Experiment gives GdScS3 (Pnma) a volume of 21.24 Å³/atom (diffraction). At the optB86b-vdW level, gadolinium scandium sulfide (GdScS₃) (space group Pnma) shows a cell volume per atom of 21 Å3/atom.
Measurements on Tl3AsSe3 (R3m) find a C11 of 33.9 GPa (acoustic velocity). According to revPBE, Tl₃AsSe₃ (space group R3m) (remark: it relaxed far from the starting structure) has a rigidity modulus μ of the isotropic aggregate of 1.00 GPa, a Young's modulus (isotropic average) of 2.66 GPa, a polycrystalline Poisson's ratio ν of 0.328, a stiffness matrix element C11 of 6.5 GPa, a stiffness matrix element C12 of 2.2 GPa and a stiffness matrix element C13 of 1.9 GPa.